First-principles data

Formula  Space group  System  experiment  Theory  Remark  Result
BiSe  P21/c  -  -  r²SCAN+D3(BJ)  -  electronic density of states near the Fermi level (within about 0.2 eV) 0.334 states/eV per atom
CdZnSe2  P-4m2, no. 115  -  -  Stillinger-Weber (force field)  -  incompressibility 59 GPa
ilmenite-type MgSnO3  R-3, no. 148  -  -  r²SCAN+rVV10  -  cell volume per atom 11.2 A^3/atom
Pb2NbRuO6  P4/mmm, no. 123  -  -  PBE  -  electronic density of states near the Fermi level (within about 0.2 eV) 0.277 states/eV per atom; degree of spin polarisation around E_F -53.25 %; Hill-averaged shear modulus G_H 62.49 GPa; modulus of elasticity (Hill average) 167.3 GPa; elastic tensor component C11 295.0 GPa; elastic tensor component C12 124.3 GPa
WPtSe4  P3m1, no. 156  -  -  rev-vdW-DF2  -  calculated band gap E_g 0.00 eV
Mg3ScAg4  Im-3m  -  -  MS2  doubtful: it includes the strain energy of another functional's geometry  heat of formation -0.20 eV atom⁻¹
ScZnAlO4  R3m  -1% biaxial strain in the (0001) plane  -  PET-MAD-S 1.6 (machine-learned potential)  -  cell volume per atom 10.7 A^3/atom
Hf3SnO8  P-43m, no. 215  -  -  revPBE  -  heat of formation -2.81 eV atom⁻¹
ScFeGe  P-62m, no. 189  -  -  PBE  -  calculated band gap E_g 0.00 eV
Ni7Ge2Si2  P3m1  -  -  LDA  -  heat of formation -0.42 eV atom⁻¹
CdSnO2  P4mm  -  -  r²SCAN+D3(BJ)  -  lattice constant a 3.886 angstrom; c lattice constant 4.420 angstrom; ρ 6.545 g/cm³; mean nearest-neighbour distance 2.185 angstrom; distance from tin to the closest atom in its first coordination shell 2.169 angstrom; longest Sn bond length in the first coordination shell 2.169 angstrom
Cr2NF2Cl  Pmmm  -  -  SevenNet-0 (machine-learned potential)  -  lowest zone-center optical phonon frequency (negative if imaginary) -148.2 1/cm
IrCu2Al3  Fmm2, no. 42  fixed CoCu2Al3 cell  -  PBE  -  electronic density of states near the Fermi level (within about 0.2 eV) 0.343 states/eV per atom
MoSeS  P-3m1, no. 164  (0001) biaxial strain, ε_∥ = +1.6%, ε_⊥ = 0  -  LDA (VWN)  -  calculated smallest valence-to-conduction band gap at the same k-point 0.593 eV
Ru6BSi2  P-62m, no. 189  -  -  PBE  -  ρ 9.889 g/cm³; mean nearest-neighbour distance 2.350 angstrom; lattice constant a 6.818 angstrom; c lattice constant 2.809 angstrom; mean first-shell distance at the Ru site 2.629 angstrom
Mo2SeS3  -  isolated sheet, in-plane strain: +0.8%, biaxial  -  PW91  -  CBM effective mass 0.46 mₑ
BiSbS3  -  isolated sheet, in-plane strain: +3%, biaxial  -  PBEsol+D3(BJ)  -  hole effective mass m_h* harmonically averaged over directions 0.865 mₑ; strain energy 13.54 meV/atom; mean in-plane 2D stress (positive = tensile) 2.723 N/m
hexagonal YAlO3  P63/mmc  -  -  PBEsol  without LO-TO splitting  ω_max(Γ) 849 1/cm
K2Pb2CS  P3m1, no. 156  -  -  SevenNet-l3i5 (machine-learned potential)  -  Hill-averaged shear modulus G_H 10.35 GPa; modulus of elasticity (Hill average) 25.99 GPa; elastic tensor component C11 36.19 GPa; elastic tensor component C12 9.45 GPa; elastic tensor component C13 6.75 GPa; elastic tensor component C33 40.96 GPa
In2PAs  F-43m, no. 216  biaxial ε_∥ = -1.6%, (001) plane  -  PET-OMat-S+D3(BJ) (machine-learned potential)  -  strain energy 3.508 meV/atom; ⟨σ_∥⟩ (tension positive) -1.293 GPa
Na4Cu3FeF12  Amm2, no. 38  -  -  PBE+U  -  magnetization M 0.20 μB/atom
La2ScTa  Pmm2  -  -  PET-OMat-S (machine-learned potential)  -  heat of formation 0.44 eV atom⁻¹
Al3P2As  Cm, no. 8  -  -  GFN1-xTB (tight binding)  -  Θ_D (elastic) 419.5 K
1T-RhTe2  -  biaxial ε_∥ = -1.2%, (0001) plane  -  PET-MAD-S 1.6 (machine-learned potential)  -  lowest zone-center optical phonon frequency (negative if imaginary) 107.7 1/cm
NbWMo2Se8  P3m1, no. 156  (0001) biaxial strain, ε_∥ = -3%, ε_⊥ = 0  -  GFN1-xTB (tight binding)  -  electronic density of states near the Fermi level (within about 0.4 eV) 0.298 states/eV per atom; strain energy 17.85 meV/atom; ⟨σ_∥⟩ (tension positive) -5.311 GPa
PbSe2O5  P21/c  -  -  PBE  -  heat of formation -0.72 eV atom⁻¹
InGa2PAs2  P3m1  -  -  PET-OMat-S (machine-learned potential)  -  cell volume per atom 24.7 A^3/atom
AlBNAs  P-6m2, no. 187  -  -  HSE06@PBE  -  calculated smallest valence-to-conduction band gap at the same k-point 1.032 eV
ZnGa2Se4  I-4, no. 82  fixed ZnIn2Se4 cell  unstrained ZnGa2Se4 (I-4): highest zone-centre phonon 259 cm⁻¹ (room-temperature Raman)  PBE  without LO-TO splitting  ω_max(Γ) 214 1/cm
kesterite Cu2ZnSnS4  -  biaxial ε_∥ = -1.6%, (001) plane  -  MACE-MPA-0 (machine-learned potential)  -  strain energy 2.123 meV/atom; ⟨σ_∥⟩ (tension positive) -1.063 GPa
InGa3As3Sb  Cm, no. 8  -  -  PBE+D3  -  cell volume per atom 26.1 A^3/atom
Fe2Co3Pt3  R-3m, no. 166  -  -  SevenNet-0 (machine-learned potential)  without LO-TO splitting  ω_max(Γ) 237 1/cm